crystal & symmetry & system & functional & result & expt. \\
\hline
ScRh₄Al₃ & R-3m & at the lattice parameters of ScRh₄Ga₃ & MACE-MPA-0 (machine-learned potential) & C44 76.80 GPa; Poisson's ratio (Hill) 0.290; polycrystalline longitudinal elastic wave velocity vl 6.008 km s⁻¹; transverse wave speed cT in a polycrystalline solid 3.267 km s⁻¹; elastic-constant Debye temperature TD 444.4 K & - \\
MgCdHg₂Te₄ & R3m & - & PET-MAD-S 1.6+D3(BJ) (machine-learned potential) & C44 8.55 GPa; Poisson's ratio (Hill) 0.384; polycrystalline longitudinal elastic wave velocity vl 2.902 km s⁻¹; transverse wave speed cT in a polycrystalline solid 1.260 km s⁻¹; elastic-constant Debye temperature TD 130.3 K & - \\
ScMoN2 & R-3m & - & PET-OMAD-S (machine-learned potential) & C44 196.1 GPa; Poisson's ratio (Hill) 0.259; polycrystalline longitudinal elastic wave velocity vl 8.437 km s⁻¹; transverse wave speed cT in a polycrystalline solid 4.811 km s⁻¹; elastic-constant Debye temperature TD 732.6 K & - \\
Cr₂TiW₂N₅ & P3m1 & P3m1-type order, 5% pairs of dissimilar atoms & PET-OMat-S (machine-learned potential) & C44 47.07 GPa; highest phonon frequency at q = 0 for the cell used in the calculation 640.5 cm^-1; E_rel (reference: P3m1 ordering, 10% unlike pairs) -14.93 meV/atom; Poisson's ratio (Hill) 0.288; polycrystalline longitudinal elastic wave velocity vl 6.081 km s⁻¹; transverse wave speed cT in a polycrystalline solid 3.317 km s⁻¹ & - \\
Pb₃MgSe₄ & R-3m & - & PET-OMAD-S (machine-learned potential) & C44 37.53 GPa; Poisson's ratio (Hill) 0.303; polycrystalline longitudinal elastic wave velocity vl 3.285 km s⁻¹; transverse wave speed cT in a polycrystalline solid 1.747 km s⁻¹; elastic-constant Debye temperature TD 195.4 K & - \\
Co₄Ni₅ & I4/mmm & - & SevenNet-0 (machine-learned potential) & C44 104.4 GPa; Poisson's ratio (Hill) 0.337; polycrystalline longitudinal elastic wave velocity vl 5.733 km s⁻¹; transverse wave speed cT in a polycrystalline solid 2.845 km s⁻¹; elastic-constant Debye temperature TD 428.9 K & - \\
Ti₂Pt₂InSb & I-42d & - & MACE-MPA-0 (machine-learned potential) & C44 53.90 GPa; Poisson's ratio (Hill) 0.331; polycrystalline longitudinal elastic wave velocity vl 4.359 km s⁻¹; transverse wave speed cT in a polycrystalline solid 2.190 km s⁻¹; elastic-constant Debye temperature TD 268.8 K & - \\
MoFe₂Pt & I-4m2 & - & PBEsol & C44 145.2 GPa; Poisson's ratio (Hill) 0.299; polycrystalline longitudinal elastic wave velocity vl 5.553 km s⁻¹; transverse wave speed cT in a polycrystalline solid 2.972 km s⁻¹; elastic-constant Debye temperature TD 421.7 K & - \\
Ta₃Pd₂PtIn₃ & P-62m & - & MACE-MPA-0 (machine-learned potential) & C44 50.12 GPa; Poisson's ratio (Hill) 0.374; polycrystalline longitudinal elastic wave velocity vl 4.005 km s⁻¹; transverse wave speed cT in a polycrystalline solid 1.796 km s⁻¹; elastic-constant Debye temperature TD 231.4 K & - \\
Cr₄AuGeC₂ & P-6m2 & - & SevenNet-0 (machine-learned potential) & C44 65.54 GPa; Poisson's ratio (Hill) 0.358; polycrystalline longitudinal elastic wave velocity vl 5.671 km s⁻¹; transverse wave speed cT in a polycrystalline solid 2.670 km s⁻¹; elastic-constant Debye temperature TD 398.6 K & - \\
AlCrNi₂C & P4/mmm & - & PET-OMat-S (machine-learned potential) & C44 90.23 GPa; Poisson's ratio (Hill) 0.278; polycrystalline longitudinal elastic wave velocity vl 7.240 km s⁻¹; transverse wave speed cT in a polycrystalline solid 4.015 km s⁻¹; elastic-constant Debye temperature TD 599.8 K & - \\
BaLuFe₂O₅ & P4/mmm & - & SevenNet-0 (machine-learned potential) & C44 29.27 GPa; Poisson's ratio (Hill) 0.325; polycrystalline longitudinal elastic wave velocity vl 4.981 km s⁻¹; transverse wave speed cT in a polycrystalline solid 2.535 km s⁻¹; elastic-constant Debye temperature TD 358.2 K & - \\
Co5AlSi4 & P4/mmm & - & PET-OMat-S (machine-learned potential) & C44 91.51 GPa; Poisson's ratio (Hill) 0.380; polycrystalline longitudinal elastic wave velocity vl 6.251 km s⁻¹; transverse wave speed cT in a polycrystalline solid 2.748 km s⁻¹; elastic-constant Debye temperature TD 415.6 K & - \\
LiSc₂CSn & P4/mmm & - & PET-OMAD-S (machine-learned potential) & C44 49.90 GPa; Poisson's ratio (Hill) 0.218; polycrystalline longitudinal elastic wave velocity vl 5.978 km s⁻¹; transverse wave speed cT in a polycrystalline solid 3.589 km s⁻¹; elastic-constant Debye temperature TD 459.9 K & - \\
HgZnSeTe & P-4m2 & - & PET-OMat-S (machine-learned potential) & C44 25.11 GPa; Poisson's ratio (Hill) 0.316; polycrystalline longitudinal elastic wave velocity vl 3.173 km s⁻¹; transverse wave speed cT in a polycrystalline solid 1.646 km s⁻¹; elastic-constant Debye temperature TD 176.6 K & - \\
Ti3Te2Se & R32 & on the lattice of Zr3Te2Se & PBEsol & C44 57.33 GPa; Poisson's ratio (Hill) 0.155; polycrystalline longitudinal elastic wave velocity vl 4.373 km s⁻¹; transverse wave speed cT in a polycrystalline solid 2.795 km s⁻¹; elastic-constant Debye temperature TD 325.8 K & - \\
Sc₂Ir₃Sn₂ & R3m & - & MACE-MPA-0 (machine-learned potential) & C44 59.41 GPa; Poisson's ratio (Hill) 0.313; polycrystalline longitudinal elastic wave velocity vl 4.431 km s⁻¹; transverse wave speed cT in a polycrystalline solid 2.311 km s⁻¹; elastic-constant Debye temperature TD 290.6 K & - \\
HfIr3 & Pm-3m & at 2 GPa & HSE06 & C44 246.8 GPa; Poisson's ratio (Hill) 0.243; polycrystalline longitudinal elastic wave velocity vl 5.284 km s⁻¹; transverse wave speed cT in a polycrystalline solid 3.078 km s⁻¹; elastic-constant Debye temperature TD 411.4 K & - \\
Ag₃Ir₂Co₅ & P3m1 & - & PET-OMat-S (machine-learned potential) & C44 35.05 GPa; Poisson's ratio (Hill) 0.343; polycrystalline longitudinal elastic wave velocity vl 4.520 km s⁻¹; transverse wave speed cT in a polycrystalline solid 2.208 km s⁻¹; elastic-constant Debye temperature TD 308.1 K & - \\
ZrGaSn2 & I4/mmm & - & PET-OMAD-S (machine-learned potential) & C44 18.84 GPa; Poisson's ratio (Hill) 0.351; polycrystalline longitudinal elastic wave velocity vl 3.978 km s⁻¹; transverse wave speed cT in a polycrystalline solid 1.908 km s⁻¹; elastic-constant Debye temperature TD 232.3 K & - \\
Pt₃PdCo₄ & P4mm & - & PET-OMat-S (machine-learned potential) & C44 108.5 GPa; Poisson's ratio (Hill) 0.279; polycrystalline longitudinal elastic wave velocity vl 4.515 km s⁻¹; transverse wave speed cT in a polycrystalline solid 2.500 km s⁻¹; elastic-constant Debye temperature TD 349.4 K & - \\
Nb₂Ta₅ & I4/mmm & - & MACE-MPA-0 (machine-learned potential) & C44 11.28 GPa; Poisson's ratio (Hill) 0.447; polycrystalline longitudinal elastic wave velocity vl 3.908 km s⁻¹; transverse wave speed cT in a polycrystalline solid 1.207 km s⁻¹; elastic-constant Debye temperature TD 155.3 K & - \\
double perovskite Ba₂CoMoO₆ & - & - & PBEsol & C44 88.86 GPa; maximum site-projected spin moment 2.596 μB; Poisson's ratio (Hill) 0.308; polycrystalline longitudinal elastic wave velocity vl 5.917 km s⁻¹; transverse wave speed cT in a polycrystalline solid 3.114 km s⁻¹; elastic-constant Debye temperature TD 443.9 K & ordered moment 2 μB (for Co, 4 K, neutron diffraction) \\
LaAgSe & P4/nmm & - & PET-MAD-S 1.6 (machine-learned potential) & C44 2.71 GPa; Poisson's ratio (Hill) 0.387 & - \\
KIrS2 & P63/mmc & - & PET-OMat-S (machine-learned potential) & C44 27.92 GPa; Poisson's ratio (Hill) 0.285; polycrystalline longitudinal elastic wave velocity vl 4.274 km s⁻¹; transverse wave speed cT in a polycrystalline solid 2.345 km s⁻¹; elastic-constant Debye temperature TD 284.9 K & - \\
Zr2Co3NiSi4 & P-4m2 & - & PBEsol & C44 118.4 GPa; Poisson's ratio (Hill) 0.264; polycrystalline longitudinal elastic wave velocity vl 7.059 km s⁻¹; transverse wave speed cT in a polycrystalline solid 3.997 km s⁻¹; elastic-constant Debye temperature TD 559.7 K & - \\
NaZnCoH6 & P312 & - & SevenNet-0+D3(BJ) (machine-learned potential) & C44 15.12 GPa; Poisson's ratio (Hill) 0.338; polycrystalline longitudinal elastic wave velocity vl 4.386 km s⁻¹; transverse wave speed cT in a polycrystalline solid 2.169 km s⁻¹; elastic-constant Debye temperature TD 353.8 K & - \\
Sr₃Tl & P4/mmm & - & PET-OMat-S (machine-learned potential) & C44 10.57 GPa; Poisson's ratio (Hill) 0.237; polycrystalline longitudinal elastic wave velocity vl 2.563 km s⁻¹; transverse wave speed cT in a polycrystalline solid 1.506 km s⁻¹; elastic-constant Debye temperature TD 139.9 K & - \\
Fr₄ZnP₂ & R-3m & - & PET-MAD-S 1.6 (machine-learned potential) & C44 8.75 GPa; Poisson's ratio (Hill) 0.312; polycrystalline longitudinal elastic wave velocity vl 2.180 km s⁻¹; transverse wave speed cT in a polycrystalline solid 1.141 km s⁻¹; elastic-constant Debye temperature TD 107.7 K & - \\
Nb2Ti3Cu4 & P-3m1 & - & SevenNet-l3i5 (machine-learned potential) & C44 25.00 GPa; Poisson's ratio (Hill) 0.414; polycrystalline longitudinal elastic wave velocity vl 5.108 km s⁻¹; transverse wave speed cT in a polycrystalline solid 1.955 km s⁻¹; elastic-constant Debye temperature TD 267.4 K & - \\
TiCoGe & P-62m & - & MACE-MPA-0 (machine-learned potential) & C44 101.3 GPa; Poisson's ratio (Hill) 0.326; polycrystalline longitudinal elastic wave velocity vl 6.182 km s⁻¹; transverse wave speed cT in a polycrystalline solid 3.140 km s⁻¹; elastic-constant Debye temperature TD 437.2 K & - \\
Zr₂GeC MAX phase & - & - & PET-MAD-S 1.6 (machine-learned potential) & C44 125.1 GPa; Poisson's ratio (Hill) 0.228; polycrystalline longitudinal elastic wave velocity vl 6.120 km s⁻¹; transverse wave speed cT in a polycrystalline solid 3.631 km s⁻¹; elastic-constant Debye temperature TD 469.6 K & - \\